Simulation summary

Calculations on TiNbCN [Cm] with LDA (VWN) yield a calculated energy gap of 0.00 eV. Calculations on bismuth(I) bromide [No. 12] (keeping the BiI lattice) with r2SCAN+D4 yield a calculated energy gap of 0.83 eV. Calculations on VGe2Sb [No. 156] (at p = 6 GPa) with DFT (LDA) yield a mean density of states in a window of roughly ±0.4 eV centred on EF of 0.705 states/eV per atom. Calculations on W4Se3Te5 [No. 156] with rev-vdW-DF2 yield a cell volume per atom of 23.6 Å³/atom. Calculations on HfZrS4 [No. 119] with DFT-PBE yield a cell volume per atom of 24.1 Å³/atom. Calculations on NiNbO4 [P2/c] with AM05 yield a mean density of states in a window of roughly ±0.4 eV centred on EF of 0.315 states/eV per atom, an electron spin polarization in an energy window around EF of 44.83 % and a largest local magnetic moment (spin contribution) of 0.715 Bohr magnetons. Calculations on beta-YPS [No. 12] (uniaxial strain ∥ [010]: +1.5%) with MACE-MPA-0 (machine-learned potential) yield a lowest zone-center optical phonon frequency (negative if imaginary) of 110.7 cm^-1. With DFT-r2SCAN, we obtain for wurtzite InN [P63mc] (+1% biaxial strain in the (0001) plane) a cell volume per atom of 15.8 Å³/atom. Experimentally, unstrained InN (P63mc) has a volume of 15.39 Å³/atom (diffraction). Calculations on Na2HgO2 [No. 139] (biaxially strained by +0.8% in the (001) plane) with DFT-PBE (remark: doubtful) yield a reciprocal of the direction-averaged inverse hole effective mass of 1.957 m0. With DFT-PBEsol, we obtain for MgNi3O4 [R-3m] a G_VRH of 95.53 GPa, a Young's modulus (Voigt–Reuss–Hill average) of 248.5 GPa, a C11 of 330.0 GPa, a C12 of 140.2 GPa, a C13 of 156.1 GPa and a C33 of 306.9 GPa. Calculations on Fe3Ag [No. 221] with EAM (force field) (remark: without LO-TO splitting) yield a highest-frequency Γ mode without LO–TO splitting of 224 cm^-1. Calculations on Fe7Ni [Cmmm] with MACE-MPA-0 (machine-learned potential) yield a cell volume per atom of 11.8 Å³/atom. Calculations on Zr3CN2 [P-3m1] (+2% biaxial strain in the (0001) plane, other dimensions held) with DFT-PBE yield a mean density of states in a window of roughly ±0.2 eV centred on EF of 0.308 states/eV per atom. Calculations on Sn2TiSiO8 [No. 119] with revPBE yield a reciprocal of the direction-averaged inverse hole effective mass of 4.097 m0. With DFT-r2SCAN, we obtain for W2SeTe3 [No. 187] (ordered, space group P3m1, 0% unlike pairs) (remark: doubtful: the gap is so narrow that the bands may be inverted) an electron effective mass m* of 0.47 m0. Calculations on matlockite-type BaFI [No. 129] (uniaxial strain ∥ [110]: -0.75%) with DFT-PBE (remark: without LO-TO splitting) yield a highest-frequency Γ mode without LO–TO splitting of 241 cm^-1. Calculations on TmEu2Zn4Ge4 [Immm] with PBE+U yield a cell volume per atom of 20.5 Å³/atom. Calculations on HfZr3Se8 [No. 166] (strained +5.4% in shear between [0001] and [1-100]) with DFT-PBEsol yield a mean density of states in a window of roughly ±0.4 eV centred on EF of 0.370 states/eV per atom, a strain energy Es of 3.827 meV per atom and a shear stress of 1.147 GPa. Calculations on CsSnBr2I [No. 38] (uniaxial strain ∥ [001]: +2%) with HSE06@PBE yield a calculated lowest direct band-gap energy E_dir of 0.423 eV. In the lab, unstrained CsSnBr2I (alloy, Pm-3m) shows a band gap of 1.65 eV (optical absorption onset). With DFT (LDA), we obtain for WSiC2 [No. 31] (biaxially strained by +0.75% in the (010) plane) a mean density of states in a window of roughly ±0.2 eV centred on EF of 0.438 states/eV per atom. Calculations on Ag11CuSn4 [No. 42] (biaxially strained by -3% in the (010) plane) with DFT-r2SCAN yield a mean density of states in a window of roughly ±0.4 eV centred on EF of 0.247 states/eV per atom and a mean biaxial stress (tension positive) of -3.547 GPa. Calculations on MgZnNI [No. 160] (at p = 4 GPa) with PBE+D3 yield a cell volume per atom of 16.2 Å³/atom. Calculations on WMoSe4 [No. 187] (biaxially strained by +1.5% in the (0001) plane) with B3PW91 yield a calculated lowest direct band-gap energy E_dir of 2.144 eV. Experimentally, unstrained WMoSe4 (alloy, P63/mmc) has a smallest direct gap of 1.56 eV (optical absorption at room temperature). With DFT-PBEsol, we obtain for V2RuFe [No. 123] (biaxially strained by +0.8% in the (100) plane) a mean density of states in a window of roughly ±0.2 eV centred on EF of 1.220 states/eV per atom, an electron spin polarization in an energy window around EF of 44.54 %, a largest local magnetic moment (spin contribution) of 1.305 Bohr magnetons, a strain energy Es of 1.418 meV per atom and a mean biaxial stress (tension positive) of 2.687 GPa. Calculations on RuCo3Si4 [No. 146] (uniaxial strain ∥ [1-100]: +0.5%) with DFT-PBEsol yield a magnetization M of 0.10 μB/atom. Calculations on YScGaN3 [Pm] with MACE-MPA-0 (machine-learned potential) (remark: without LO-TO splitting) yield a highest-frequency Γ mode without LO–TO splitting of 588 cm^-1. With MACE-MPA-0 (machine-learned potential), we obtain for Mn6ZnAlC2 [P4/mmm] (remark: without LO-TO splitting) a highest-frequency Γ mode without LO–TO splitting of 611 cm^-1. With DFT-PBEsol, we obtain for Mg6AuAg [No. 123] (ordered, space group P4/mmm, 67% unlike pairs) a mean density of states in a window of roughly ±0.4 eV centred on EF of 0.335 states/eV per atom and an energy measured from that of the P4/mmm ordering with an unlike-pair fraction of 33% of 1.514 meV per atom. With DFT-PBE, we obtain for TaSi [No. 65] a polycrystalline shear wave velocity of 2.835 km s⁻¹ and a θD from elastic constants of 375.0 K. With CHGNet 0.3.0 (machine-learned potential), we obtain for Sn3WO8 [P2] a G_VRH of 30.98 GPa, a Young's modulus (Voigt–Reuss–Hill average) of 73.92 GPa, a Poisson's ratio (Voigt–Reuss–Hill average) of 0.193, a speed of sound (longitudinal, polycrystalline) of 3.410 km s⁻¹, a polycrystalline shear wave velocity of 2.103 km s⁻¹ and a θD from elastic constants of 292.3 K. With DFT-PBE, we obtain for cubic perovskite barium metastannate a cell volume per atom of 14.7 Å³/atom. When it is measured, the volume is 13.87 Å³/atom (diffraction). With DFT-r2SCAN, we obtain for MgCd4ZnTe6 [No. 8] (biaxially strained by +0.5% in the (001) plane) a cell volume per atom of 34.0 Å³/atom.